Benchmark for C5H7Br2ClN2O (P21/c)

Volume. Calculations give 12.52 Å³/atom with r2SCAN+rVV10. Experiment gives 13.19 Å³/atom (293 K, diffraction).